When Cd2Zn2S3Se [P3m1] (+3.6% uniaxial strain along [1-100], other dimensions held) is calculated with PBEsol, the hole conductivity effective mass (directional harmonic mean) is 0.327 m₀, the E_strained − E_unstrained is 7.247 meV atom⁻¹ and the uniaxial stress (+ tensile, − compressive) is 3.057 GPa. When NiCoPt₂ [Cmmm, #65] is calculated with PBEsol, the V/N is 12.9 Å³ per atom. We ran PBE0@PBE on Ge2CO2 [I-4m2] (+0.5% biaxial strain in the (001) plane) and found that its theoretical band gap is 3.45 eV. When a sheet of SnPt3Se8 is calculated with WC, the ionization potential (IP) is 5.52 eV. We ran vdW-DF-cx on SiGe [I4̄m2, #119] and found that its N(E) within ~0.2 eV of EF is 0.358 states/eV per atom. We ran SevenNet-0 (machine-learned potential) on BaSrRu2O6 [Imm2] and found that its lowest Γ-point phonon frequency excluding acoustic modes (imaginary reported as negative) is 48.04 cm^-1. We ran LAK on WCrO₆ [P2₁, #4] and found that its theoretical Eg^dir is 1.557 eV. When SnSiO₄ [I4₁md, #109] (+1% [001] uniaxial strain) is calculated with PBE, the mean transverse normal strain is -0.386 %. When Rb₂CaHfSe₄ [C2/m, #12] (+3.6% [100] uniaxial strain) is calculated with PBE, the E_strained − E_unstrained is 6.060 meV atom⁻¹ and the uniaxial stress (+ tensile, − compressive) is 1.854 GPa. When hcp Co [P63/mmc] is calculated with MACE-MPA-0 (machine-learned potential), the V/N is 10.9 Å³ per atom. In the lab, Co (P63/mmc) shows a volume of 11.08 Å³/atom (diffraction). When In₃Al₂As₅ [R3m, #160] (+1% isotropic strain within the (0001) plane) is calculated with PBEsol, the V/N is 26.3 Å³ per atom. When CoIr₂NiSi₄ [Pm, #6] (biaxially strained by -1.5% in the (001) plane, cell otherwise fixed) is calculated with PBE, the average nearest-neighbour interatomic distance is 2.332 Å, the smallest first-neighbour distance of silicon is 2.296 Å and the longest Si–neighbour distance in the first coordination sphere is 2.720 Å. When GaAlAsSb [Cm, #8] is calculated with PBE, the electron effective mass is 0.05 m₀. We ran PBE on VSeTe [P3̄m1, #164] (remark: doubtful: it includes the strain energy of another functional's geometry) and found that its E_form is -0.48 eV atom⁻¹. When MnSe [I4̄m2, #119] (biaxially strained by +2% in the (110) plane, cell otherwise fixed) is calculated with MACE-MPA-0 (machine-learned potential) (remark: doubtful), the highest phonon frequency at q = 0 for the cell used in the calculation is 179.7 cm^-1, the E_strained − E_unstrained is 5.890 meV atom⁻¹ and the average in-plane stress (σxx + σyy)/2 (tensile > 0) is 1.730 GPa. When Sn₃STe₂ [P3̄m1, #164] is calculated with WC, the B0 is 53 GPa. We ran PBE+rVV10L on SnV₃Ge₄ [P4̄3m, #215] (at the lattice parameters of SnSi₃Ge₄) and found that its N(E) within ~0.2 eV of EF is 1.014 states/eV per atom, its spin polarisation of the electronic states near the Fermi level is 86.47 % and its largest single-site spin moment (m_max) is 0.986 Bohr magnetons. We ran SevenNet-0 (machine-learned potential) on Ni2MnIn [Pm-3m] and found that its B0 is 118 GPa. We ran SevenNet-l3i5 (machine-learned potential) on Gd₂O₃ [P4̄m2, #115] and found that its lowest Γ-point phonon frequency excluding acoustic modes (imaginary reported as negative) is 79.25 cm^-1. When Mn₂Re₂O₇ [Fd3̄m, #227] is calculated with PET-OMat-S (machine-learned potential), the lowest Γ-point phonon frequency excluding acoustic modes (imaginary reported as negative) is -176.9 cm^-1. When rock-salt LuBi [Fm-3m] (+0.8% uniaxial strain along [111]) is calculated with PBEsol, the N(E) within ~0.2 eV of EF is 0.152 states/eV per atom, the average Fermi velocity is 7.590 10⁵ m/s, the E_strained − E_unstrained is 0.340 meV atom⁻¹ and the uniaxial stress (+ tensile, − compressive) is 0.503 GPa. We ran PBE+D3 on In₃Al₃N₄P₂ [P3m1, #156] and found that its N(E) within ~0.4 eV of EF is 0.200 states/eV per atom. When Y₂GeSiO₇ [Cm, #8] is calculated with r2SCAN, the electron effective mass is 0.49 m₀. When delafossite AgNiO₂ [R3̄m, #166] (uniaxially strained by -2.4% along [112̄0], zero transverse strain) is calculated with PBE, the N(E) within ~0.2 eV of EF is 0.521 states/eV per atom, the average Fermi velocity is 2.324 10⁵ m/s, the spin polarisation of the electronic states near the Fermi level is 73.50 %, the largest single-site spin moment (m_max) is 0.710 Bohr magnetons, the E_strained − E_unstrained is 4.075 meV atom⁻¹ and the uniaxial stress (+ tensile, − compressive) is -4.745 GPa. Experiment gives unstrained AgNiO2 (2H hexagonal, charge-ordered sqrt3 x sqrt3 cell, P6322) an ordered moment of 1.522 μB (for Ni, 4 K, neutron powder diffraction).